Simulation summary

Compound; Symmetry; System; Method; Result; lab value
ordered LiMg₀.₅Zn₀.₅Sb; #115; -; r2SCAN; volume 23 Å³ per atom; -
TiOF₂; #99; -; r2SCAN+rVV10; "density 2.99 g/cm³; energy above competing phases 89 meV/atom; cohesive energy 5.88 eV/atom"; TiOF2 (cubic, Pm-3m): density 3.09 g/cm³ (X-ray diffraction)
Ba₃Co₂O₅I₂; #139; -; a learned potential, harmonic, on a structure that the potential relaxed and DFT didn't; "lowest optical phonon at Γ (negative if imaginary) by a learned potential 12 cm⁻¹; highest phonon at Γ without the LO shift by a learned potential 570 cm⁻¹; lowest phonon among the waves that double the cell (negative if imaginary) by a learned potential -483 cm⁻¹; most imaginary phonon (negative, or 0 if there is none) by a learned potential -483 cm⁻¹; top of the phonon spectrum by a learned potential 596 cm⁻¹"; -
NaNi₂F₆; #44; -; r2SCAN+U; volume 12 Å³ per atom; -
AgIO3; Pna21; -; PBEsol; formation energy -0.3 eV per atom; AgIO3 (Pca21): formation enthalpy -42.02 kcal/mol (298 K)
Gd₂AuAs₂; #194; -; r2SCAN; volume 23 Å³ per atom; -
Na2H4TeO6; Fdd2; -; r2SCAN+rVV10; "density 3.55 g/cm³; energy above competing phases 25 meV/atom; cohesive energy 3.76 eV/atom"; -
Y₂Be₂O₅; #9; -; r2SCAN; volume 10 Å³ per atom; -
Li2SnO3; C2/m; -; r2SCAN; "density 5.03 g/cm³; energy above competing phases -45 meV/atom; cohesive energy 4.55 eV/atom"; Li2SnO3 (β, C2/c): density 4.98 g/cm³ (single crystal, X-ray density, X-ray diffraction)
SrCoN; #57; -; r2SCAN; formation energy -0.6 eV per atom; -
TlMn₂CrO₆; #63; -; r2SCAN+rVV10; bulk modulus 73 GPa; -
NpNiB₄; #65; -; r2SCAN; formation energy -0.5 eV per atom; -
Ni₅O₈; #12; -; r2SCAN+U; "largest atomic moment 1.62 μB; magnetisation 0.00 T; lead of parallel spins over the best other order -14 meV per magnetic atom"; -
Gd₃Mg₅Tl₄; #10; -; LDA; volume 24 Å³ per atom; -
TlAg₂C₃N₃; #1; -; a learned potential, on a structure that the potential relaxed and DFT didn't; "volume by a learned potential, on a structure that it relaxed and DFT didn't 18.74 Å³ per atom; formation energy by a learned potential, on a structure that it relaxed and DFT didn't 0.439 eV per atom; energy above rivals by a learned potential, on a structure that it relaxed and DFT didn't 454 meV per atom"; -
Fe2CoN; C2221; -; r2SCAN; "density 7.51 g/cm³; energy above competing phases 203 meV/atom; cohesive energy 4.69 eV/atom; states at Fermi level 0.41 per eV per atom"; -
CsRbAgF₆; #119; -; r2SCANh; "calculated least direct gap 1.67 eV; density 4.22 g/cm³"; -
Ra₂SiS₄; #11; -; r2SCANh; volume 29 Å³ per atom; -
BaSiO3; R-3; -; r2SCAN; "density 4.21 g/cm³; energy above competing phases 113 meV/atom; cohesive energy 6.17 eV/atom"; BaSiO3 (orthorhombic, P212121): density 4.399 g/cm³ (298 K)
ordered HfI₁.₅Br₁.₅; #59; -; r2SCAN+D4; volume 36 Å³ per atom; -
Zr₅MnSb₃; #189; -; r2SCAN; formation energy -0.7 eV per atom; -
Cs₂Pt; #194; -; PBE; formation energy 0.0 eV per atom; -
Cs2NiAs2; I4/mmm; -; r2SCAN; volume 38 Å³ per atom; -
Cs₂AgNbSe₄; #70; -; HSE06; calculated band gap 2.3 eV; -
LaGdPt; #62; -; r2SCAN; net magnetic moment 0.0 μB per atom; -
FeSc₂CrN₄; #5; element: Fe; r2SCAN+U (U by linear response); band gap by r2SCAN+U, with its own U and no V 2.00 eV; -
Hf₂ZrN₂; #166; -; r2SCAN; formation energy -1.6 eV per atom; -
cubic CsPbI₃; -; -; HSE06; calculated least direct gap 1.76 eV; -
AgCuS; #63; -; HSE06; calculated band gap 1.7 eV; AgCuS (room-temperature orthorhombic (beta), Cmc21): band gap 0.9 eV (optical diffuse reflectance)
K₃SbS₄; #217; -; PBE; net magnetic moment 0.0 μB per atom; -
GdCuAu; #62; -; r2SCAN; bulk modulus 95 GPa; -
Rb₂HgSiS₄; #121; -; r2SCAN; net magnetic moment 0.0 μB per atom; -